Calculated properties

PBEsol gives substitutional Mn on the Fe site in L12 FePd3 (Pm-3m, cubic) (substitution level 1/8) a unit cell dimension a of 3.829 angstrom, an avg. dopant–NN distance (12 neighbors) of 2.723 angstrom and a relative change in volume per atom of 0.267 %.

r2SCAN+D3(BJ) gives Zr2VS4Te2 (Cm, monoclinic) a unit cell dimension a of 14.16 angstrom, a lattice parameter b of 3.599 angstrom, a c-axis lattice parameter of 9.582 angstrom, a ρ of 4.520 g/cm^3, an avg. NN distance r_NN of 2.550 angstrom and a β (conventional cell) of 111.9 degrees.

PBEsol gives TaSi3C4 (P3m1, trigonal) a unit cell dimension a of 3.146 angstrom and a c-axis lattice parameter of 10.55 angstrom.

r2SCAN predicts that YB2C (Pbam, orthorhombic) has a unit cell dimension a of 6.728 angstrom, a lattice parameter b of 6.839 angstrom, a c-axis lattice parameter of 3.741 angstrom, a ρ of 4.728 g/cm^3, an avg. NN distance r_NN of 1.852 angstrom and a separation of the closest pair of atoms of 1.605 angstrom.

r2SCAN predicts that O substituting for N (site 2 of 5) in YSc7N8 (P4/mmm) (6.25% O) has a unit cell dimension a of 3.218 angstrom, a c-axis lattice parameter of 18.23 angstrom, an avg. dopant–NN distance (6 neighbors) of 2.287 angstrom and a relative change in volume per atom of -0.359 %.

r2SCAN predicts that Ti substituting for V in TaVGe (P-62m) (1 in 9) has a unit cell dimension a of 6.809 angstrom, a c-axis lattice parameter of 3.467 angstrom, an avg. dopant–NN distance (12 neighbors) of 2.826 angstrom and a relative change in volume per atom of 0.685 %.

PBEsol gives substitutional Zn on the Co site in Mn2Fe3Co (P3m1, trigonal) (substitution level 1/6) a unit cell dimension a of 3.948 angstrom, a c-axis lattice parameter of 4.837 angstrom, an avg. dopant–NN distance (8 neighbors) of 2.461 angstrom and a relative change in volume per atom of 0.691 %.

r2SCAN gives Be2Si2PAs3 (C2, monoclinic) a unit cell dimension a of 11.77 angstrom, a lattice parameter b of 5.283 angstrom and a c-axis lattice parameter of 5.276 angstrom.

r2SCAN gives NbW2Ge2Si4 (Fmm2, orthorhombic) a unit cell dimension a of 4.615 angstrom, a lattice parameter b of 4.616 angstrom and a c-axis lattice parameter of 24.20 angstrom.

PBEsol predicts that substitutional Hf on the Nb site (8-fold site) in Nb6Fe7 (R-3m, rhombohedral) (with 16.7% hafnium) has a unit cell dimension a of 4.813 angstrom, a c-axis lattice parameter of 26.67 angstrom, an avg. dopant–NN distance (8 neighbors) of 2.705 angstrom and a relative change in volume per atom of 1.663 %.

r2SCAN predicts that Sn substituting for Cu in chalcopyrite CuAlS2 (I-42d) (1 in 10) has a unit cell dimension a of 5.410 angstrom, a c-axis lattice parameter of 10.38 angstrom, an avg. dopant–NN distance (4 neighbors) of 2.770 angstrom and a relative change in volume per atom of 3.454 %.

r2SCAN predicts that Y2Al3Si2 (C2/m, monoclinic) has a unit cell dimension a of 10.17 angstrom, a lattice parameter b of 4.044 angstrom and a c-axis lattice parameter of 6.605 angstrom. In experiments on it, a = 10.22, b = 4.035, c = 6.617 Å (X-ray diffraction, on the paper's own axes).

PBEsol gives substitutional Cl on the O site (site 7 of 7) in CaMnP2O7 (P-1, triclinic) (substitution level 1/28) a unit cell dimension a of 6.663 angstrom, a lattice parameter b of 6.471 angstrom, a c-axis lattice parameter of 7.103 angstrom, an average nearest-neighbor distance at the doped site of 2.271 angstrom and a relative change in volume per atom of 6.753 %.

r2SCAN predicts that AuCu3 (Pmmm, orthorhombic) has a unit cell dimension a of 2.718 angstrom, a lattice parameter b of 3.554 angstrom and a c-axis lattice parameter of 5.409 angstrom.

r2SCAN gives Pb substituting for Ge in Hf3Ta2Ge3 (P63/mcm) (1 in 12) a unit cell dimension a of 7.884 angstrom, a c-axis lattice parameter of 5.417 angstrom, an avg. dopant–NN distance (11 neighbors) of 2.952 angstrom and a relative change in volume per atom of 1.708 %.

PBEsol predicts that In substituting for V in a sheet of HfZrVS6 (1 in 4) has a unit cell dimension a of 6.101 angstrom, a vertical height h between the lowest and highest atoms of 3.036 angstrom, an avg. dopant–NN distance (6 neighbors) of 2.621 angstrom and a relative variation of the area per atom of 2.197 %.

r2SCAN predicts that substitutional Li on the Pt site (next to 11 Pt and 1 Ti) in TiPt8 (I4/mmm, tetragonal) (with 6.25% lithium) has a unit cell dimension a of 8.336 angstrom, a c-axis lattice parameter of 3.885 angstrom, an avg. dopant–NN distance (12 neighbors) of 2.761 angstrom and a relative change in volume per atom of -1.025 %.

HSE06 gives Sb substituting for Te in Rb2Cu2HfTe4 (C222) (1 in 16) a unit cell dimension a of 6.275 angstrom, a lattice parameter b of 14.95 angstrom, a c-axis lattice parameter of 6.274 angstrom, an avg. dopant–NN distance (3 neighbors) of 2.678 angstrom and a relative change in volume per atom of -0.043 %.

r2SCAN predicts that Y5IrZn4 (P4/mmm) has a unit cell dimension a of 3.530 angstrom and a c-axis lattice parameter of 17.71 angstrom.

r2SCAN gives Ti substituting for Co in B2 CoAl (Pm-3m) (1 in 16) (remark: doubtful) a unit cell dimension a of 2.859 angstrom, an avg. dopant–NN distance (8 neighbors) of 2.603 angstrom and a relative change in volume per atom of 3.811 %.

r2SCAN gives Nb2VW (Fm-3m, cubic) a unit cell dimension a of 6.393 angstrom, a ρ of 10.69 g/cm^3, an avg. NN distance r_NN of 2.768 angstrom and a separation of the closest pair of atoms of 2.768 angstrom.

HSE06 gives substitutional Si on the C site in SrCO3 (Imm2, orthorhombic) (substitution level 1/8) a unit cell dimension a of 3.852 angstrom, a lattice parameter b of 6.953 angstrom, a c-axis lattice parameter of 5.275 angstrom, an avg. dopant–NN distance (3 neighbors) of 1.556 angstrom and a relative change in volume per atom of 2.160 %.

r2SCAN predicts that V2CoGa (P4/mmm, tetragonal) has a unit cell dimension a of 3.551 angstrom and a c-axis lattice parameter of 3.940 angstrom.

r2SCAN predicts that substitutional Pt on the vanadium site in Ni3V2O8 (Cmce, orthorhombic) (substitution level 1/4) has a unit cell dimension a of 5.855 angstrom, a lattice parameter b of 11.43 angstrom, a c-axis lattice parameter of 8.289 angstrom, an avg. dopant–NN distance (4 neighbors) of 1.966 angstrom and a relative change in volume per atom of 1.237 %.

r2SCAN predicts that substitutional S on the P site (next to 3 Ta and 3 W) in TaW2MoP4 (P-6m2, hexagonal) (substitution level 1/16) has a unit cell dimension a of 3.254 angstrom, a c-axis lattice parameter of 12.87 angstrom, an avg. dopant–NN distance (6 neighbors) of 2.492 angstrom and a relative change in volume per atom of -0.065 %.

HSE06 predicts that substitutional Se on the Zn site in spinel ZnGa2O4 (Fd-3m, cubic) (with 25% selenium) has a unit cell dimension a of 8.434 angstrom, an avg. dopant–NN distance (4 neighbors) of 2.181 angstrom and a relative change in volume per atom of 3.554 %.

r2SCAN predicts that Rb2TiF5 (P4/mmm, tetragonal) has a unit cell dimension a of 6.253 angstrom and a c-axis lattice parameter of 3.973 angstrom.

r2SCAN predicts that Pd has a unit cell dimension a of 3.909 angstrom. In the lab, Pd (Fm-3m) shows a = 3.88 Å.

r2SCAN predicts that substitutional Ga on the Zn site in TaRh2Zn (I4/mmm, tetragonal) (substitution level 1/8) has a unit cell dimension a of 4.076 angstrom, a c-axis lattice parameter of 6.991 angstrom, an avg. dopant–NN distance (12 neighbors) of 2.754 angstrom and a relative change in volume per atom of 0.110 %.

r2SCAN predicts that Co substituting for Cu in AuCuSi (F-43m) (1 in 8) has a unit cell dimension a of 5.725 angstrom, an avg. dopant–NN distance (4 neighbors) of 2.385 angstrom and a relative change in volume per atom of -1.091 %.

r2SCAN gives substitutional Al on the Zn site in Mg5ZnO6 (P4/mmm, tetragonal) (substitution level 1/4) a unit cell dimension a of 2.991 angstrom, a c-axis lattice parameter of 12.65 angstrom, an avg. dopant–NN distance (6 neighbors) of 1.952 angstrom and a relative change in volume per atom of 0.617 %.

r2SCAN gives AgCu2Al4 (R-3m, rhombohedral) a unit cell dimension a of 2.788 angstrom, a c-axis lattice parameter of 46.13 angstrom, a ρ of 5.502 g/cm^3, an avg. NN distance r_NN of 2.643 angstrom and a separation of the closest pair of atoms of 2.546 angstrom.